Computed values

In3Al2N2Sb3 [R3m] was studied in MACE-MPA-0 (machine-learned potential), where its Hill shear modulus equals 15.94 GPa, its Young's modulus (Voigt–Reuss–Hill average) equals 43.70 GPa, its single-crystal elastic constant C11 equals 72.57 GPa, its single-crystal elastic constant C12 equals 42.83 GPa, its single-crystal elastic constant C13 equals 45.66 GPa and its single-crystal elastic constant C33 equals 100.2 GPa.
BaO₆RhSb [P3̄1c, No. 163] (keeping the BaRhBiO₆ lattice) was studied in MS0, where its net spin moment equals 0.2 Bohr magnetons per atom.
TaWRuNi₅ intermetallic [Amm2, No. 38] was studied in HSE06 hybrid DFT, where its average volume per atom equals 12 A^3/atom.
RuSb (ruthenium antimonide) [Pnma, No. 62] (+2.4% (010) biaxial strain) was studied in r2SCAN meta-GGA, where its largest Sb–ligand distance in the first coordination shell equals 2.745 Å and its lattice strain perpendicular to the (010) planes equals -4.240 %.
MgO₆Sc₂Si [P6̄m2, No. 187] was studied in HSE06 hybrid DFT, where its E_form equals -3.1 eV per atom.
MgNi₅Sn intermetallic [P4/mmm, No. 123] was studied in DFT (PBEsol), where its electronic DOS in a window of about ±0.2 eV centered on the Fermi energy equals 1.224 states/eV per atom, its Hill shear modulus equals 43.82 GPa, its Young's modulus (Voigt–Reuss–Hill average) equals 119.5 GPa, its single-crystal elastic constant C11 equals 162.3 GPa, its single-crystal elastic constant C12 equals 146.1 GPa and its single-crystal elastic constant C13 equals 121.4 GPa.
Within MACE-MPA-0+D3(BJ) (machine-learned potential), La₃Y₂LuO₉ (lanthanum yttrium lutetium oxide) [P3m1, No. 156] is found to have a single-crystal elastic constant C11 of 193.0 GPa, a single-crystal elastic constant C12 of 144.7 GPa, a single-crystal elastic constant C13 of 93.07 GPa, a single-crystal elastic constant C33 of 159.3 GPa and a single-crystal elastic constant C44 of 67.84 GPa.
Within HSE06@PBE, Ba₂HfO₄ (barium hafnium oxide) [I4/mmm, No. 139] is found to have a calculated band gap E_g of 5.0 eV.
Within DFT (PBEsol), Zr₃Ti₃GaBi₂ intermetallic [P6̄2m, No. 189] (+0.8% (0001) biaxial strain) is found to have an average volume per atom of 20 A^3/atom.
Within r2SCAN meta-GGA, Hf5ZrMnMg5 [Imm2] is found to have a volumetric mass density of 7.874 g cm⁻³, an average distance from each atom to its closest neighbor of 2.833 Å, a lattice parameter a of 4.859 Å, a lattice constant b of 14.43 Å, a lattice constant c of 6.976 Å and an average distance from the Mg site to its 14 nearest neighbors of 3.203 Å.
Within BEEF-vdW, CuFe₂Si (copper iron silicide) [Fm3̄m, No. 225] (remark: without LO-TO splitting) is found to have a highest-frequency Γ mode without LO–TO splitting of 316 cm-1.
Within DFT (PBEsol), Ti₃Ru₂Ir intermetallic [I4/mmm, No. 139] (+2.4% equibiaxial strain in (001), other strain components zero) is found to have an electronic DOS in a window of about ±0.4 eV centered on the Fermi energy of 0.948 states/eV per atom, an E_strained − E_unstrained of 24.23 meV per atom and a mean in-plane normal stress in the tension-positive convention of 11.33 GPa.
Within rev-vdW-DF2+SOC, L10 FeNi (strained +1.12% in shear between [100] and [001]) is found to have an electronic DOS in a window of about ±0.2 eV centered on the Fermi energy of 0.645 states/eV per atom, a maximum site-projected spin moment of 2.493 μB and a maximum absolute site-resolved orbital moment m_orb of 0.047 μB. In experiments on unstrained Fe0.5Ni0.5 (alloy, Fm-3m), the ordered moment is 2.6 μB (for Fe, neutron diffraction and magnetometry).
Within DFT (PBEsol), BaPr2Sc2O7 [I4/mmm] is found to have a volumetric mass density of 6.158 g cm⁻³, an average distance from each atom to its closest neighbor of 2.149 Å, a lattice parameter a of 4.049 Å, a lattice constant c of 20.43 Å and an average distance from the Ba site to its 12 nearest neighbors of 2.989 Å.
Within CHGNet 0.3.0 (machine-learned potential), chromium mononitride (CrN) [I4/mmm, No. 139] is found to have an average volume per atom of 9 A^3/atom. In experiments on CrN (Fm-3m), the volume is 8.92 Å³/atom (diffraction).
Within SevenNet-0 (machine-learned potential), CoRh₂Se₄ (cobalt rhodium selenide) [C2/m, No. 12] (strained +3.6% in shear between [001] and [010]) is found to have an E_strained − E_unstrained of 1.953 meV per atom and a stress in shear of 0.969 GPa.
Co₂ILiO₆ [R3, No. 146] (+1.5% equibiaxial strain in (101̄0), other strain components zero) was studied in r2SCAN meta-GGA (remark: doubtful: two programs disagree under PBEsol), where its E_strained − E_unstrained equals 3.903 meV per atom.
Within MACE-MPA-0 (machine-learned potential), Co₂PdSi₂ (cobalt palladium silicide) [P4/mbm, No. 127] is found to have an average volume per atom of 12 A^3/atom.
alpha-mercuric sulfide (at 1 gigapascals) was studied in DFT-LDA, where its hole effective mass (harmonic mean over directions) equals 0.451 m0.
Within r2SCAN meta-GGA, calcium disulfide (CaS₂) [Pa3̄, No. 205] (remark: doubtful: it includes the strain energy of another functional's geometry) is found to have a relative total energy (Pna21 phase taken as zero) of -12.02 meV per atom.
CoFe intermetallic [R3̄m, No. 166] was studied in mBEEF, where its electronic DOS in a window of about ±0.2 eV centered on the Fermi energy equals 0.707 states/eV per atom, its ⟨v_F⟩ equals 3.776 10⁵ m/s, its spin polarisation near the Fermi level equals -62.54 % and its maximum site-projected spin moment equals 2.715 μB. Measurements on CoFe (Pm-3m) find an ordered moment of 2.9 μB (for Fe).
Within r2SCAN meta-GGA, AlAs₄GaInSc [Pm, No. 6] (at 2 gigapascals) is found to have a calculated E_g^dir of 1.083 eV.
GeO₃Ti [I4/m, No. 87] was studied in HSE06 hybrid DFT, where its calculated E_g^dir equals 2.768 eV.
GaO₂SbSe [P4mm, No. 99] (+1.5% equibiaxial strain in (001), other strain components zero) was studied in HSE06 hybrid DFT, where its absorption edge at α = 10 μm⁻¹ equals 2.942 eV, its optical reflectance for 589 nm light equals 24.44 %, its 589 nm refractive index equals 2.956, its 589 nm extinction coefficient equals 0.000, its 193 nm refractive index equals 1.928 and its 193 nm extinction coefficient equals 1.834.
Within DFT (PBEsol), SSeTe₂Zn₄ [Ama2, No. 40] is found to have a calculated band gap E_g of 0.9 eV.
Within PET-OMat-S (machine-learned potential), BeCaO2 [I-42d] is found to have an average volume per atom of 10 A^3/atom.
Within r2SCAN meta-GGA, SrScNi₂Ga₂ intermetallic [P3̄m1, No. 164] is found to have a bulk elastic modulus of 72 GPa.
Within r2SCAN meta-GGA, pyrochlore Mo₂O₇Y₂ (at 15 gigapascals) is found to have an electronic DOS in a window of about ±0.4 eV centered on the Fermi energy of 0.213 states/eV per atom, a spin polarisation near the Fermi level of 99.69 % and a maximum site-projected spin moment of 1.742 μB.
Ca₂MgPd₄Al₃ intermetallic [P4̄m2, No. 115] was studied in DFT (PBEsol), where its electronic DOS in a window of about ±0.2 eV centered on the Fermi energy equals 0.461 states/eV per atom.
Ba₂NbMoO₆ (barium niobium molybdenum oxide) [Fm3̄m, No. 225] was studied in r2SCAN meta-GGA (remark: not the ground state), where its electronic DOS in a window of about ±0.2 eV centered on the Fermi energy equals 0.138 states/eV per atom, its spin polarisation near the Fermi level equals 50.34 % and its maximum site-projected spin moment equals 2.218 μB.
Within PET-MAD-S 1.6 (machine-learned potential), Be₂Cd₂SSe₄Zn [Cm, No. 8] (Cm-ordered, unlike-pair fraction 67%) is found to have a configurational energy relative to the ordered Cm structure containing 42% unlike pairs of -5.434 meV per atom.
WMo2S2Te4 [P3m1] (+2% uniaxial strain along [11-20]) was studied in r2SCAN+D3(BJ), where its mean ε_trans equals -0.381 %.